Computed values

formula; symmetry; system; functional; remark; result; observed
pyrite-type MnSe2; Pa-3; -; HSEsol; -; calculated E_gap 1.56 eV; -
δ′-Al3Li; Pm-3m, No. 221; -; revPBE; -; unit cell dimension a 4.051 Å; a = 4.01 Å (δ' (L1_2), precipitate in Al-Li alloys)
β-AgI; P63mc; on the r2SCAN+rVV10 structure; mTASK; -; calculated E_g (direct) 3.19 eV; band gap = 2.8 eV
YB6; Pm-3m; -; LAK; -; "c33 480 GPa; c44 37.1 GPa; c66 37.1 GPa"; -
rock-salt BaO; Fm-3m, No. 225; -; DFT-r2SCAN; -; calculated E_g (direct) 2.38 eV; smallest direct gap = 3.98 eV (NaCl type, single crystal, 2 K, direct gap at X point)
BaGa2O8Si2; C2/c, No. 15; -; DFT-r2SCAN; -; cohesive energy per atom 5.84 eV/atom; -
CrVO4-type InO4V; -; -; DFT (LDA); -; "isotropic shear modulus 43.5 GPa; isotropic modulus of elasticity E 112 GPa; effective isotropic Poisson ratio 0.284; c11 214 GPa; c12 69.5 GPa; c13 81.6 GPa"; -
Cs2P2Se6Sn; P2_1/c, No. 14; r2SCAN+rVV10 optimized structure; PBE0; -; calculated E_g (direct) 3.40 eV; band gap = 2.06 eV (monoclinic)
cubic Laves phase GdIr2; -; -; DFT (LDA); -; unit cell dimension a 7.460 Å; a = 7.55 Å (C15 Cu2Mg type)
GdPd; Cmcm, No. 63; -; DFT-r2SCAN; -; "unit cell dimension a 3.796 Å; unit cell dimension b 10.709 Å; lattice constant c 4.536 Å"; a = 3.736, b = 10.55, c = 4.548 Å (diffraction, on the paper's own axes)
CuInTe2; I-42d, No. 122; -; LAK; -; ΔE_f -0.42 eV/atom; formation enthalpy = -107.1 kJ/mol, or -0.2775 eV/atom
1:2 ordered perovskite Ba3MgNb2O9; -; -; DFT (LDA); -; calculated E_g (direct) 3.05 eV; -
L12 FePt3; -; -; BLYP; -; ΔE_f -0.21 eV/atom; formation enthalpy = -82.78 kJ/mol (high-temperature direct synthesis calorimetry)
hexagonal Laves phase LaOs2; -; -; vdW-DF-cx; -; spin moment at the Os site 0.00 Bohr magnetons; -
rock-salt RbF; Fm-3m; -; DFT-r2SCAN; -; ε_inf 2.04; electronic permittivity = 1.9 (table mostly at 300 K)
YNiSb; F-43m; -; DFT-HSE06; -; calculated E_g (direct) 1.53 eV; -
Ca2MgSi2O7; P-421m; -; vdW-DF2; -; "c33 154 GPa; c44 24.2 GPa; c66 60.4 GPa"; C33 = 151 GPa (295 K, piezoelectric resonance), C44 = 30 GPa (295 K, piezoelectric resonance), C66 = 54 GPa (295 K, piezoelectric resonance)
trippkeite (As2CuO4); -; -; vdW-DF3-opt2; -; spin moment at the Cu site 0.62 Bohr magnetons; -
1T-ZrSe2; P-3m1; on the r2SCAN+rVV10 structure; QSGW; -; calculated E_gap 1.44 eV; band gap = 1.18 eV
chalcostibite CuS2Sb; -; -; vdW-DF-cx; without LO-TO splitting; highest optical phonon frequency at Γ 340 1/cm; CuS2Sb (chalcostibite, Pnma): highest zone-centre phonon = 335 cm⁻¹ (film, Raman)
skutterudite As3Co; -; -; DFT-HSE06; -; "c33 278 GPa; c44 92.9 GPa; c66 92.9 GPa"; -
BaF4Mn; Cmc2_1, No. 36; -; PBE+D3; -; calculated E_gap 2.68 eV; -
rock-salt CaTe; Fm-3m, No. 225; -; DFT-r2SCAN; -; "isotropic shear modulus 26.3 GPa; isotropic modulus of elasticity E 64.7 GPa; c11 89.4 GPa; c33 89.4 GPa"; -
FeB-type LaSi; Pnma, No. 62; -; HSE06+D3; -; "unit cell dimension a 8.323 Å; unit cell dimension b 3.925 Å; lattice constant c 5.947 Å"; a = 8.392, b = 3.999, c = 6.062 Å (X-ray diffraction, on the paper's own axes)